Crystal	Symmetry	Method	V/N [Å³ per atom]	measured
Ni3Sb4O6F6	I-43m, No. 217	GGA-PBE	14	volume 13.87 Å³/atom (293 K, diffraction)
P8Cl	C2/m	r2SCAN+rVV10	21	-
K2NaSb	F-43m	HSEsol	32	-
iron dioxide (FeO2)	P42/mnm, No. 136	r2SCAN+U	10	FeO2 (P1): volume 14.21 Å³/atom (diffraction)
ZrPd3	R-3m, No. 166	r2SCAN meta-GGA	16	ZrPd3 (P63/mmc): volume 15.74 Å³/atom (diffraction)
Au5S2Br	Cmme, No. 67	r2SCAN+rVV10	24	-
Q-phase sodium niobium oxide	-	r2SCAN meta-GGA	12	volume 12.28 Å³/atom (diffraction)
SrNiF6	R-3m	r2SCAN+rVV10	12	volume 12.02 Å³/atom (diffraction)
Cs2HgPb	Cmcm	HSE06 hybrid DFT	49	-
lead selenohypodiphosphate (Pb2P2Se6)	P21/c, No. 14	HSE06+D3	25	-
SrMn2O4	Ama2, No. 40	r2SCAN+U	12	-
TlAgTe2	P4/nmm, No. 129	r2SCAN+rVV10	29	TlAgTe2 (I-4m2): volume 29.23 Å³/atom (diffraction)